Q: What does GGA-PBEsol give for orthorhombic MoCo5Pt6 (Immm) (at a pressure of 2 GPa)?
A: The atomic volume is 13.1 Å^3/atom.

Task: estimate the PET-MAD-S 1.6 (machine-learned potential) result for rhombohedral Y3Pd2Al7 (R-3m).
Answer: atomic volume 18.8 Å^3/atom

Q: What does HSE give for hexagonal ZrRhGa (P-6m2)?
A: The atomic volume is 16.8 Å^3/atom.

Task: estimate the GGA-PBEsol result for trigonal TaWN2 (P-3m1).
Answer: atomic volume 10.3 Å^3/atom

Task: estimate the GGA-PBEsol result for rhombohedral ScHfP2 (R-3m).
Answer: atomic volume 17.7 Å^3/atom

Task: estimate the r²SCAN result for cubic CeLi2In (Fm-3m).
Answer: atomic volume 21.5 Å^3/atom

Task: estimate the r²SCAN result for orthorhombic Ni3Au2AgBi2 (Amm2).
Answer: atomic volume 18.0 Å^3/atom

Task: estimate the PET-OMAD-S (machine-learned potential) result for trigonal Ba2NiPtS6 (P3m1).
Answer: atomic volume 21.7 Å^3/atom

In experiments on unstrained Li2SiO3 (Cmc21), the volume is 9.84 Å³/atom (diffraction).
Task: estimate the PET-MAD-S 1.6+D3(BJ) (machine-learned potential) result for orthorhombic Li2SiO3 (lithium metasilicate) (Cmc2_1) (uniaxial strain ∥ [010]: +2.4%).
Answer: atomic volume 9.6 Å^3/atom

Experiment gives C5BCl2MnO5 (Fdd2) at ambient pressure a volume of 17.30 Å³/atom (173 K, diffraction).
Q: What does SevenNet-0+D3(BJ) (machine-learned potential) give for orthorhombic C5BCl2MnO5 (Fdd2) (at a pressure of 1 GPa)?
A: The atomic volume is 15.7 Å^3/atom.

Task: estimate the MS-B86bl result for cubic NaAg2AlH6 (Fm-3m).
Answer: atomic volume 11.0 Å^3/atom

Task: estimate the PET-OMat-S (machine-learned potential) result for tetragonal Cr2NiAg (P4/mmm).
Answer: atomic volume 12.8 Å^3/atom

Q: What does GGA-PBEsol give for tetragonal Mo2Si3 (P-4c2)?
A: The atomic volume is 15.1 Å^3/atom.

Measurements on VF3 (R-3c) find a volume of 12.95 Å³/atom (diffraction).
Q: What does rVV10 give for VF3 (C2/m)?
A: The atomic volume is 13.6 Å^3/atom.

Task: estimate the r²SCAN result for tetragonal SnGe2SiSe8 (P-4) (-0.5% (100) biaxial strain).
Answer: atomic volume 28.6 Å^3/atom

Task: estimate the MACE-MPA-0 (machine-learned potential) result for monoclinic SbAlPAs (Cm).
Answer: atomic volume 24.5 Å^3/atom

Task: estimate the HSE result for Ba2Ni4Sn3Bi (P-4m2).
Answer: atomic volume 22.5 Å^3/atom

Task: estimate the MS-B86bl result for tetragonal Ba4BiTe2Br (I4/mmm).
Answer: atomic volume 44.9 Å^3/atom

Task: estimate the GGA-PBEsol result for orthorhombic Lu2ZnNi2 (Immm).
Answer: atomic volume 16.8 Å^3/atom

Q: What does SevenNet-l3i5 (machine-learned potential) give for BaAl2SnO6 (P4/mmm)?
A: The atomic volume is 11.2 Å^3/atom.

When Ga2O3 (C2/m) is measured, the volume is 10.44 Å³/atom (273 K, diffraction).
Task: estimate the HSE result for Ga2O3 (Pnma) (remark: doubtful: a label or description may not fit the structure that was computed).
Answer: atomic volume 12.3 Å^3/atom

Q: What does PET-OMat-S (machine-learned potential) give for monoclinic Pd8Zn2Bi (C2/m)?
A: The atomic volume is 16.0 Å^3/atom.

Task: estimate the GGA-PBEsol result for rhombohedral Na2HgSnCl6 (R3).
Answer: atomic volume 26.2 Å^3/atom

Task: estimate the HSE result for trigonal Nb3WTi2C6 (P-3m1).
Answer: atomic volume 10.5 Å^3/atom

Task: estimate the r²SCAN+D3(BJ)-ATM+SOC result for hexagonal Y2HfCu6 (P6/mmm).
Answer: atomic volume 16.7 Å^3/atom

Q: What does rVV10 give for Co2AlSi (Fm-3m) (spins alternating (110) planes)?
A: The atomic volume is 11.1 Å^3/atom.

Task: estimate the PET-OMat-S (machine-learned potential) result for MgBePb2P4 (I-4).
Answer: atomic volume 23.9 Å^3/atom

Q: What does HSE give for Cr4FeIr4 (Imm2)?
A: The atomic volume is 12.5 Å^3/atom.

Experiment gives AuCu3 (Pm-3m) a volume of 13.08 Å³/atom (diffraction).
Q: What does WC give for AuCu3 (P4/nmm)?
A: The atomic volume is 13.0 Å^3/atom.

Task: estimate the HSE result for trigonal Al3CoNi (P3m1).
Answer: atomic volume 13.3 Å^3/atom

Task: estimate the MS-PBEl result for monoclinic NbMo2S4 (C2/m).
Answer: atomic volume 16.7 Å^3/atom

Task: estimate the r²SCAN result for trigonal Al6N3PAs2 (P3m1).
Answer: atomic volume 15.6 Å^3/atom